## NiO6Sr2Te (I4/m, #87)
GGA-PBEsol results
remark: not the ground state
net magnetic moment: 0.20 μB/atom

## tetrataenite (FeNi)
GGA-PBEsol results
net magnetic moment: 1.63 μB/atom
experiment: Fe0.5Ni0.5 (alloy, Fm-3m): saturation moment per atom = 1.69 μB (experimental value quoted from Swartzendruber et al.)

## Fe5B2Si (I4/mcm), -2.4% biaxial strain in the (001) plane, other dimensions held
LDA results
net magnetic moment: 0.94 μB/atom
experiment: Fe5B2Si (I4/mcm): net moment = 1.13 μB/atom (at 5 K, from the magnetisation in 5 T, on a polycrystal)

## O5RuW (I4mm, #107), under +2.25% shear between [100] and [001]
GGA-PBE results
net magnetic moment: 0.00 μB/atom